First-principles data

Q: What does r2SCAN give for Y<sub>2</sub>HfO<sub>5</sub> (space group Pnma)?
A: The volume is 14 Å³/atom.

Task: estimate the r2SCAN result for SrCu<sub>2</sub>RhN<sub>3</sub> (space group Cmc2<sub>1</sub>).
Answer: volume 15 Å³/atom

Task: estimate the r2SCAN result for MoPdAg2 (space group No. 12).
Answer: volume 16 Å³/atom

Task: estimate the HSE06 result for Na2Bi3Sc2TiOs3O18 (space group P3).
Answer: volume 13 Å³/atom

Task: estimate the r2SCAN result for Cs<sub>3</sub>PrN<sub>2</sub> (space group P-42<sub>1</sub>m).
Answer: volume 63 Å³/atom

Q: What does r2SCAN give for Zn<sub>3</sub>InGaN<sub>4</sub> (space group P1)?
A: The volume is 13 Å³/atom.

Experimentally, BiInO3 (Pna21) has a volume of 13.99 Å³/atom (diffraction).
Q: What does r2SCAN give for BiInO<sub>3</sub> (bismuth indate) (space group R3c)?
A: The volume is 14 Å³/atom.

Task: estimate the r2SCAN+rVV10 result for Cu2Hg2SiSe5 (space group P21).
Answer: volume 23 Å³/atom